formula & symmetry & case & method & remark & result & measured \\
\hline
HfTaNbC3 & P4mm & - & PET-OMat-S (machine-learned potential) & without LO-TO splitting & maximum zone-center phonon frequency (no LO-TO splitting) 620 1/cm & - \\
SiPb & Ibam & on the lattice of SiSn & HSE12s & - & theoretical band-gap energy 0.00 eV & - \\
K2GaH5 & P4/mmm & - & DFT-LDA & without LO-TO splitting & maximum zone-center phonon frequency (no LO-TO splitting) 1483 1/cm & - \\
cubic BAs & - & +1.8% shear strain between [110] and [001] & PET-OMat-S+D3(BJ) (machine-learned potential) & - & average lattice thermal conductivity at 300 K 1092 W/m-K; direction-averaged lattice contribution to the thermal conductivity at 300 K with every element isotopically pure 1233 W/m-K & unstrained BAs (zincblende, F-43m): thermal conductivity = 1300 W/(m K) (single crystal, 298 K) \\
Y3LuO & Pm-3m & - & HSE06 hybrid DFT & - & DOS near E_F (about ±0.4 eV) 1.000 states/eV per atom; highest phonon frequency at q = 0 for the cell used in the calculation 253.8 1/cm & - \\
Bi3Sb2Se & P-3m1 & - & PET-MAD-S 1.6 (machine-learned potential) & without LO-TO splitting & maximum zone-center phonon frequency (no LO-TO splitting) 137 1/cm & - \\
ZrTaSi2 & P2_1/m & - & HISS & - & V/N 16.0 Å^3/atom & - \\
GaAl3BAs5 & R3m & - & GW (G0W0 from r2SCAN) & - & theoretical minimum direct energy gap 1.102 eV & - \\
La3Zn2Si & Cmmm & on the lattice of La3Zn2Ga & r2SCAN meta-GGA & - & dimensionless electron–phonon coupling λ_el-ph 1.057; mean free path of electrons at 300 K 2.117 nm & - \\
CaCN2 & R-3m & - & r2SCAN meta-GGA & - & V/N 14.6 Å^3/atom & volume = 14.54 Å³/atom (diffraction) \\
defect chalcopyrite ZnIn2Se4 & - & - & r2SCAN meta-GGA & without LO-TO splitting & maximum zone-center phonon frequency (no LO-TO splitting) 215 1/cm & - \\
Y2ZnAlC & P4/mmm & - & HSE06 hybrid DFT & - & C33 197.1 GPa; C44 75.82 GPa; Poisson's ratio from the Hill-averaged bulk and shear moduli 0.200; longitudinal sound velocity v_l (polycrystalline) 6.189 km s⁻¹; polycrystalline transverse sound velocity 3.789 km s⁻¹; θ_D^el 463.6 K & - \\
ordered Sn0.5Si0.5O2 & Cmmm & +1.5% shear strain between [001] and [010] & r2SCAN-L & - & theoretical minimum direct energy gap 2.447 eV & - \\
sudovikovite (PtSe2) & - & +1.5% shear strain between [11-20] and [0001] & DFT-LDA & doubtful: it relaxed to a cell whose proportions differ from the given one's by over 8% & DOS near E_F (about ±0.2 eV) 0.276 states/eV per atom; Fermi velocity averaged over the Fermi surface 4.738 10⁵ m/s; E(ε) − E(0) 0.677 meV per atom; shear stress 0.734 GPa & - \\
Ti2TaVC4 & R-3m & - & MACE-MPA-0 (machine-learned potential) & - & incompressibility 310 GPa & - \\
K2RbSc3S6 & Cm & - & r2SCAN meta-GGA & without LO-TO splitting & maximum zone-center phonon frequency (no LO-TO splitting) 338 1/cm & - \\
WMo2Cr & F-43m & -1.5% biaxial strain in the (001) plane & r2SCAN meta-GGA & - & lowest q = 0 optical phonon frequency ν_opt (minus sign if imaginary) 184.5 1/cm & - \\
In2AlGaN3Sb & Pm & - & PET-OMat-S (machine-learned potential) & - & polycrystalline transverse sound velocity 2.587 km s⁻¹; θ_D^el 332.6 K & - \\
Cs4Ca2Te3S & Cm & - & HSE06 hybrid DFT & - & mean separation ⟨d⟩ between tellurium and its 2 closest neighbors 3.067 Å; mean separation ⟨d⟩ between sulfur and its 2 closest neighbors 2.697 Å & - \\
Zr3GeO8 & Pmmm & - & BEEF-vdW & without LO-TO splitting & maximum zone-center phonon frequency (no LO-TO splitting) 797 1/cm & - \\
K3Au3P2 & R-3m & - & r2SCAN meta-GGA & - & static relative permittivity 13.7 & - \\
Mn2FeHf3Sb6 & P-31m & - & r2SCAN meta-GGA & - & theoretical band-gap energy 0.00 eV & - \\
NbRuC & P3m1 & - & BEEF-vdW & - & formation energy per atom -0.09 eV atom⁻¹ & - \\
In3GaTeSe3 & Pm & - & optB88-vdW & - & direction-averaged hole mass m_h (harmonic mean) 0.553 mₑ & - \\